| Crystal | Symmetry | System | Method | Remark | Result | experiment |
|---|---|---|---|---|---|---|
| Mo2IrB6 | Cmcm | - | r2SCAN | - | calculated density 8.89 g/cc; formation energy ΔEcp relative to the most competing phases -12 meV per atom; cohesive energy of the solid 6.54 eV atom⁻¹; D(EF) 0.21 per eV per atom | - |
| BaFeO2 | I4/mmm | - | r²SCAN+U | - | theoretical Eg^dir 1.28 eV | - |
| EuCo2Si2 | I4/mmm | - | PBE | - | modulus of elasticity in shear 83 GPa; Young's modulus E 199 GPa | - |
| SrHg2ZnO4 | I222 | - | HSEsol | - | theoretical band gap 1.98 eV | - |
| Na3ScMoO5 | C2/m | - | r2SCAN | - | magnetic moment 0.00 μ_B/atom | - |
| Pb2YSbO6 | C2/c | - | r2SCAN | - | bulk modulus K 118 GPa | - |
| Mn2O2F | Imma | - | r2SCAN | - | largest site-resolved magnetic moment 3.95 μB; μ0M 0.16 T; Fermi-level spin polarization magnitude 22 %; energy by which FM order is favored over the best competing order -44 meV per magnetic atom | - |
| CuMnCr2O6 | P1 | - | r2SCAN | - | atomic volume 9.6 A^3/atom | - |
| La7As8 | R-3 | - | r2SCAN | - | magnetic moment 0.00 μ_B/atom | - |
| KBiTc2O6 | R3 | - | r²SCAN+rVV10 | - | largest site-resolved magnetic moment 1.53 μB; μ0M 0.00 T; energy by which FM order is favored over the best competing order -232 meV per magnetic atom | - |
| CuS2 | P42/mnm | - | r2SCAN | - | magnetic moment 0.00 μ_B/atom | - |
| NaMn3O6 | P1 | - | r2SCAN | the magnetic order is undecided | largest site-resolved magnetic moment 4.00 μB; μ0M 0.00 T; energy by which FM order is favored over the best competing order -15 meV per magnetic atom | - |
| Ba2AsP5 | Cm | - | HSE06 | - | theoretical band gap 1.17 eV | - |
| LaIr3Sn4 | P4/mmm | no spin | r2SCAN | - | modulus of elasticity in shear 30 GPa; Young's modulus E 84 GPa | - |
| Ba3Ho4O9 | R3 | U: 5, valence: 3 | r²SCAN+U, with Ho³⁺ and U = 5 eV | - | r2SCAN+U energy of the highest occupied 4f state -1.8 eV; r2SCAN+U energy of the lowest unoccupied 4f state 5.7 eV | - |
| Co2BeGe2 | P-3m1 | - | r2SCAN | - | bulk modulus K 173 GPa | - |
| Cs2CrO3 | C2/c | - | r²SCAN+U | the magnetic order is undecided | magnetic moment 0.33 μ_B/atom | - |
| MnFeTaO6 | P-421m | - | r2SCAN | - | atomic volume 10.4 A^3/atom | - |
| TlTa(BO3)2 | R-3c | - | r2SCAN | - | modulus of elasticity in shear 34 GPa; Young's modulus E 87 GPa | - |
| PbI2 | I-42d | - | r²SCAN+rVV10 | - | atomic volume 49.4 A^3/atom | PbI2 (R-3m): volume = 41.84 Å³/atom (diffraction) |
| TaPt3 | Pm-3m | - | PBE | - | calculated density 19.90 g/cc; cohesive energy of the solid 6.73 eV atom⁻¹; D(EF) 1.40 per eV per atom | - |
| KTlBr2 | Amm2 | - | r²SCAN+rVV10 | - | formation enthalpy -1.45 eV atom⁻¹ | - |
| NaBF4 | I41/amd | - | PBE | - | atomic volume 12.5 A^3/atom | NaBF4 (Cmcm): volume = 12.11 Å³/atom (diffraction) |
| RbPd3AsTe3 | R3m | - | r²SCAN+rVV10 | - | calculated density 6.04 g/cc; formation energy ΔEcp relative to the most competing phases 128 meV per atom; cohesive energy of the solid 3.52 eV atom⁻¹ | - |